Simulation summary

Cr1 Pt6 Re1 (P4/mmm)
functional: PET-OMat-S (machine-learned potential)
shear modulus (Hill average): 87.51 GPa
Young's modulus (Hill average): 230.0 GPa
elastic constant C11: 297.1 GPa
elastic constant C12: 161.1 GPa
elastic constant C13: 165.9 GPa
elastic constant C33: 277.7 GPa

Al3 B3 Ga2 N8 (P-6m2)
functional: rev-vdW-DF2
median energy of the optical transitions: 6.278 eV
hole mass (harmonic mean over directions): 0.518 m_e

LiRuSe3 (R-3)
functional: DFT-PBEsol
formation energy: -0.42 eV per atom

Be1 Cd1 O4 Sn1 (I-4)
functional: DFT-r2SCAN
elastic constant C33: 90.75 GPa
elastic constant C44: 37.51 GPa
Poisson's ratio (Hill average): 0.329
longitudinal speed of sound in a polycrystal: 5.136 km/s
transverse speed of sound in a polycrystal: 2.592 km/s
elastic Debye temperature: 363.9 K

MnPd11 (Immm), +0.8% biaxial strain in the (001) plane
functional: PET-OMat-S (machine-learned potential)
remark: not the ground state
energy relative to the unstrained cell: 0.653 meV/atom
mean in-plane stress, positive in tension: 0.857 GPa

cadmium cyanamide (R-3m), (0001)-plane biaxial strain: -1.6%
functional: DFT-r2SCAN
volume: 13.0 Å³ per atom
experiment: unstrained CdCN2 (R-3m): volume 13.10 Å³/atom (diffraction)

ordered Si0.5Ge0.5 (P3m1)
functional: DFT-r2SCAN
computed band gap: 0.76 eV
experiment: Si0.5Ge0.5 (alloy, amorphous): optical gap 1.43 eV (film, hydrogenated a-Si,Ge:H, about 50 at.% Ge, magnetron sputtered, Tauc plot)

O6 Pb1 Pd1 Pt2 (Cmmm)
functional: DFT-PBEsol
volume: 12.4 Å³ per atom

GaAl4As2Sb3 (I-4m2), -1.5% biaxial strain in the (001) plane, other dimensions held
functional: DFT-r2SCAN
remark: doubtful
electron effective mass: 0.28 electron masses

MoF6 (P-31m)
functional: r2SCAN+D3(BJ)
volume: 13.6 Å³ per atom
experiment: MoF6 (Pnma): volume 14.16 Å³/atom (diffraction)

Co4 Cu1 Pt1 (Pmm2)
functional: EAM (force field)
shear modulus (Hill average): 54.77 GPa
Young's modulus (Hill average): 149.0 GPa
Poisson's ratio (Hill average): 0.360
longitudinal speed of sound in a polycrystal: 4.623 km/s
transverse speed of sound in a polycrystal: 2.163 km/s
elastic Debye temperature: 319.5 K

Hg1 Li1 Pt1 V1 (F-43m)
functional: DFT (LDA)
bulk modulus: 161 GPa